DFT (r2SCAN) predicts that monoclinic Rb₂Lu₂HfO₆ [Cm] has a high-frequency dielectric constant of 3.32.
hybrid DFT (HSE06) predicts that rhombohedral KTa(BO₃)₂ [R3̄] has a high-frequency dielectric constant of 2.96, a lowest optical phonon frequency at Γ of 104 cm⁻¹ and a highest Γ-point phonon frequency including LO–TO splitting of 1456 cm⁻¹.
DFT (r2SCAN) predicts that phase III nitrate of potash has a high-frequency dielectric constant of 2.17, a lowest optical phonon frequency at Γ of 122 cm⁻¹, a highest Γ-point phonon frequency including LO–TO splitting of 1465 cm⁻¹ and an average polar-mode frequency ⟨ω⟩ of 150 cm⁻¹.
DFT (r2SCAN) predicts that Na3Li2IO6 [C2/m] has a high-frequency dielectric constant of 2.71, a lowest optical phonon frequency of 165 cm⁻¹, a highest Γ-point phonon frequency including LO–TO splitting of 745 cm⁻¹ and a reciprocal effective permittivity for polarons (1/ε∞ − 1/ε0) of 0.214.
DFT (r2SCAN) gives orthorhombic KLi₂Br₃ [Cmc2₁] a high-frequency dielectric constant of 2.46, a lowest optical phonon frequency at Γ of 30 cm⁻¹, a highest Γ-point phonon frequency including LO–TO splitting of 365 cm⁻¹ and an average polar-mode frequency ⟨ω⟩ of 107 cm⁻¹.
DFT (r2SCAN) gives trigonal rubidium hexafluoroplumbate(IV) (Rb₂PbF₆) [P3̄m1] a high-frequency dielectric constant of 2.25, a lowest optical phonon frequency at Γ of 41 cm⁻¹ and a highest Γ-point phonon frequency including LO–TO splitting of 518 cm⁻¹.
DFT (r2SCAN) gives wolframite InTaO4 [P2/c] a high-frequency dielectric constant of 4.50, a lowest optical phonon frequency at Γ of 108 cm⁻¹ and a highest Γ-point phonon frequency including LO–TO splitting of 821 cm⁻¹.
DFT (r2SCAN) gives rhombohedral LuPaO₄ [R3̄m] a high-frequency dielectric constant of 4.97, a lowest optical phonon frequency at Γ of 92 cm⁻¹, a highest Γ-point phonon frequency including LO–TO splitting of 639 cm⁻¹ and an average polar-mode frequency ⟨ω⟩ of 236 cm⁻¹.
DFT (r2SCAN) gives Na2Te5 [P-1] a high-frequency dielectric constant of 17.12.
DFT (r2SCAN) predicts that 2H-SiC [P63mc] has a high-frequency dielectric constant of 6.59, a lowest optical phonon frequency at Γ of 271 cm⁻¹, a highest Γ-point phonon frequency including LO–TO splitting of 979 cm⁻¹ and an average polar-mode frequency ⟨ω⟩ of 791 cm⁻¹. In experiments on it, the electronic permittivity is 6.51 (in the basal plane, long-wavelength limit of Cauchy fit to measured indices).
hybrid DFT (HSE06) gives monoclinic Ca₂Te₃O₈ [C2/c] a high-frequency dielectric constant of 3.00, a lowest optical phonon frequency at Γ of 38 cm⁻¹ and a highest Γ-point phonon frequency including LO–TO splitting of 814 cm⁻¹.
DFT (LDA) predicts that Sc2ZrO5 [P-1] has a high-frequency dielectric constant of 4.95, a lowest optical phonon frequency at Γ of 121 cm⁻¹, a highest Γ-point phonon frequency including LO–TO splitting of 753 cm⁻¹ and an average polar-mode frequency ⟨ω⟩ of 264 cm⁻¹.
DFT (r2SCAN) predicts that CdAl2O4 [I-4] has a high-frequency dielectric constant of 2.98, a lowest optical phonon frequency at Γ of 124 cm⁻¹ and a highest Γ-point phonon frequency including LO–TO splitting of 915 cm⁻¹.
DFT (r2SCAN) predicts that monoclinic BeSnF₄ [P2₁] has a high-frequency dielectric constant of 2.52, a lowest optical phonon frequency at Γ of 47 cm⁻¹ and a highest Γ-point phonon frequency including LO–TO splitting of 925 cm⁻¹.
DFT (r2SCAN) gives monoclinic NaSb(PO₄)₂ [C2/m] a high-frequency dielectric constant of 2.77.
DFT (r2SCAN) gives orthorhombic Li₂HgSCl₂ [Cmc2₁] a high-frequency dielectric constant of 3.34.